formula  space group  method  result  lab value
tetragonal Ni5 P1 Sn1  P4/mmm, No. 123  r2SCAN  field gradient Vzz (Sn) 0.15 ×10²¹ V/m²; field gradient's asymmetry (Sn) 0.00; field gradient Vzz (P) 1.77 ×10²¹ V/m²; field gradient's asymmetry (P) 0.00  -
triclinic Mn1 Na3 Se6 Ti2  P-1, No. 2  r2SCAN  site moments (Mn) 4.35 μB; site moments (Ti) 0.55 μB  -
monoclinic I6 Sn2 Sr1  C2/m, No. 12  r2SCAN+rVV10 shifted to the HSE06 gap  refractive index at 589 nm (at 37° from c) 2.49; refractive index at 589 nm (at 47° from a) 2.56; refractive index at 589 nm (along b) 2.58  -
Cs2InAs  Amm2  r2SCAN+SOC  valence spin splitting 70 meV; conduction spin splitting 11 meV; conduction spin splitting coefficient α 0.16 eV Å  -
monoclinic C6 Cl10  P21/c, No. 14  r2SCAN+rVV10  volume 20.0 Å³/atom  volume = 20.72 Å³/atom (193 K, diffraction)
tetragonal Nb4 O5  P42/nmc, No. 137  r2SCAN  bulk over shear modulus 1.95; longitudinal sound speed 7.69 km/s; transverse sound speed 4.25 km/s; mean sound speed 4.73 km/s; Debye temperature 618 K; minimum lattice thermal conductivity 1.7 W/(m K)  -
orthorhombic Ba1 La1 N1 O1  Pmc21, No. 26  r2SCAN shifted to the HSE06 gap  refractive index at 589 nm (along a) 2.41; refractive index at 589 nm (along b) 2.49; refractive index at 589 nm (along c) 2.36  -
tetragonal Au1 Pd2 Zn1  I4/mmm, No. 139  r2SCAN  shear modulus 34.7 GPa; Young's modulus 97.2 GPa; Poisson ratio 0.40; density 13 g/cm³; hydrostatic bulk modulus 162 GPa; universal anisotropy index 2.8  -
monoclinic Al1 Cu1 V2  P21/m, No. 11  r2SCAN  states at the Fermi level 0.54 per eV per atom  -
monoclinic Bi1 Ca3 Mn4 O12  Pm, No. 6  r2SCAN+U  formation energy -2.33 eV/atom  -
hexagonal Ge4 La1 Rh6  P-6m2, No. 187  r2SCAN  permittivity at 633 nm (ε1) 1.4; permittivity at 633 nm (ε2) 23  -
triclinic Br3 H4 N1 Zn1  P1, No. 1  r2SCAN+rVV10  electrons per atom (filled shells, Br 4p) 5.6; band centre from the valence band top (filled shells, Br 4p) -1.39 eV  -